Task: estimate the r2SCAN+SOC result for monoclinic Ca2MnN2 in C2/m, No. 12.
Answer: magnetic anisotropy constant 0.029 MJ/m³ and magnetic anisotropy energy 0.014 meV per magnetic atom

Task: estimate the r²SCAN result for the 197Au Mössbauer spectrum of Ba2Mg3AuSn4 in P-4m2.
Answer: quadrupole splitting (Au) -0.06 mm/s

Q: What does r²SCAN give for monoclinic CaIrGaSn in C2/m, No. 12?
A: The quadrupole coupling size (Ir) is 159 MHz and the highest NQR line (Ir) is 86.0 MHz.

Q: What does r2SCAN with HSE06 band edges give for an Al_{Ti} center in orthorhombic K2TiO3 in Cmcm, No. 63 (at the defect's most favorable μ limit)?
A: The formation energy with Fermi level in mid gap is 0.75 eV.

Q: What does r2SCAN+SOC give for conduction electrons in tetragonal HfGeTe in P4/nmm, No. 129 (remark: The undoped crystal's own electrons and holes change the coefficient by 10 μV/K or more up to 10²¹ per cm³ at 300 K, up to 10²¹ at 600 K and up to 10²¹ at 900 K, and the second set's often at heavier doping and lower temperature too. Those values, of which some even have their sign reversed, hang on the overlap, and on giving electrons and holes the same relaxation time. r2SCAN can close a real gap. HSE06 gives these bands no gap)?
A: The Seebeck coefficient at 900 K (doping 1e+18 per cm³) is 4 μV/K, the Seebeck coefficient at 900 K (doping 1e+19 per cm³) is 4 μV/K, the Seebeck coefficient at 900 K (doping 1e+20 per cm³) is 4 μV/K and the Seebeck coefficient at 900 K (doping 1e+21 per cm³) is 6 μV/K.

Task: estimate the r²SCAN result for cubic Er3Al5O12 in Ia-3d, No. 230 (T = 600 K).
Answer: frequency below which heat is carried in 100 nm grains (50%) 58 cm-1 and frequency below which heat is carried in 100 nm grains (90%) 368 cm-1

Q: What does r²SCAN give for tetragonal Ti4NiIr in P4/mmm, No. 123?
A: The field gradient Vzz (Ir) is -8.03 ×10²¹ V/m² and the field gradient's asymmetry (Ir) is 0.00.

Task: estimate the r2SCAN+U shifted to the HSE06 gap result for trigonal KNi(SO4)2 in P-3, No. 147.
Answer: refractive index at 589 nm 0.90

Task: estimate the r2SCAN+rVV10 with HSE06 band edges result for a V_{S} center in cinnabar (HgS) (at the defect's most favorable μ limit) (remark: further charges may be stable).
Answer: formation energy with Fermi level in mid gap 0.84 eV

Q: What does HSE give for a Zn_{As} center in trigonal SrZn2As2 in P-3m1, No. 164?
A: The transition level above valence band (-1/-2) is 1.01 eV and the transition level below conduction band (-1/-2) is 0.14 eV.

Q: What does r²SCAN give for tetragonal La2Ag3AuSn4 in P-4m2, No. 115?
A: The field gradient Vzz (Au) is -7.61 ×10²¹ V/m² and the field gradient's asymmetry (Au) is 0.00.

Q: What does r2SCAN+SOC give for C7H2Ag2O6 in C2/c?
A: The undoped Seebeck coefficient (third, 900 K) is 377 μV/K.

Task: estimate the r2SCAN with HSE06 band edges result for an Al_{Sc} center in orthorhombic ordered Sc0.5Al0.5N in Pmc2_1, No. 26 (at the defect's most favorable μ limit) (remark: Its formation energy is below zero at every Fermi level, so either the crystal takes up this defect in bulk, or a competing phase that would limit it isn't listed).
Answer: formation energy with Fermi level at valence band top (charge +1) -0.49 eV and formation energy with Fermi level at valence band top (charge 0) -0.35 eV

Q: What does r²SCAN give for tetragonal BaAu2Zn2 in I4/mmm, No. 139?
A: The quadrupole coupling size (Au) is 132 MHz and the highest NQR line (Au) is 66.0 MHz.

Q: What does r2SCAN+SOC give for holes in the valence band of rhombohedral Ge3As2Te6 in R-3m, No. 166 (remark: The undoped crystal's own electrons and holes change the coefficient by 10 μV/K or more up to 10¹⁸ per cm³ at 300 K, up to 10¹⁹ at 600 K and up to 10²⁰ at 900 K, and the second set's often at heavier doping and lower temperature too. Those values hang on the gap, and on giving electrons and holes the same relaxation time. r2SCAN usually makes a gap too narrow)?
A: The Seebeck coefficient at 600 K (doping 1e+18 per cm³) is 78 μV/K, the Seebeck coefficient at 600 K (doping 1e+19 per cm³) is 161 μV/K, the Seebeck coefficient at 600 K (doping 1e+20 per cm³) is 214 μV/K and the Seebeck coefficient at 600 K (doping 1e+21 per cm³) is 75 μV/K.

Task: estimate the revTPSS result for AlSb.
Answer: isotropic shear modulus 29.6 GPa, isotropic Young's modulus 75.0 GPa, isotropic Poisson's ratio 0.267, elastic constant C11 80.9 GPa, elastic constant C12 40.0 GPa and elastic constant C13 40.0 GPa
In the lab, AlSb (F-43m) shows a shear modulus of 33 GPa (polycrystal, 298 K), a Young's modulus of 79.4 GPa (zincblende, isotropic polycrystal average), a Poisson's ratio of 0.268 (isotropic average of measured elastic constants), a C11 of 87.69 GPa (single crystal, 298 K) and a C12 of 44.3 GPa (cubic ZnS structure).